SevenNet-0 (machine-learned potential) predicts that Zr₃O (P6₃22, No. 182) has a V/N of 18 Å3/atom. As measured, Zr3O (R-3c) has a volume of 17.83 Å³/atom (diffraction).